With r2SCAN+rVV10, we obtain for trigonal Sn<sub>2</sub>Mg<sub>4</sub>Te<sub>3</sub>I<sub>6</sub> (P-3m1) a modulus of rigidity of 12 GPa and an elastic modulus of 31 GPa.
Calculations on tetragonal HfTe (I4<sub>1</sub>md) with r2SCAN+rVV10 yield a modulus of rigidity of 58 GPa and an elastic modulus of 149 GPa.
Calculations on tetragonal Au<sub>4</sub>Ti<sub>4</sub>C<sub>3</sub> (P4/mmm) with DFT-r2SCAN yield a modulus of rigidity of 74 GPa and an elastic modulus of 195 GPa.
Calculations on hexagonal MoSc<sub>2</sub>C<sub>2</sub>Cl (P6<sub>3</sub>/mmc) with DFT-r2SCAN yield a modulus of rigidity of 82 GPa and an elastic modulus of 205 GPa.
Calculations on orthorhombic lead dioxide (Pbca) with DFT-r2SCAN yield a modulus of rigidity of 53 GPa and an elastic modulus of 140 GPa.
Calculations on orthorhombic PZO (Pnma) with DFT-r2SCAN yield a modulus of rigidity of 71 GPa and an elastic modulus of 186 GPa.
With r2SCAN+rVV10, we obtain for trigonal W<sub>8</sub>Se<sub>11</sub>S<sub>14</sub> (P-3) a modulus of rigidity of 28 GPa and an elastic modulus of 70 GPa.
With r2SCAN+D4, we obtain for rhombohedral BiSb<sub>3</sub>Te<sub>6</sub> (R-3m) a modulus of rigidity of 18 GPa and an elastic modulus of 45 GPa. In experiments on BiSb3Te6 (alloy, R-3m), the shear modulus is 20 GPa (ultrasonic pulse-echo). In experiments on Bi0.5Sb1.5Te3 (alloy, R-3m), the Young's modulus is 51 GPa (polycrystal, melt spun, plasma activated sintered, pulse-echo).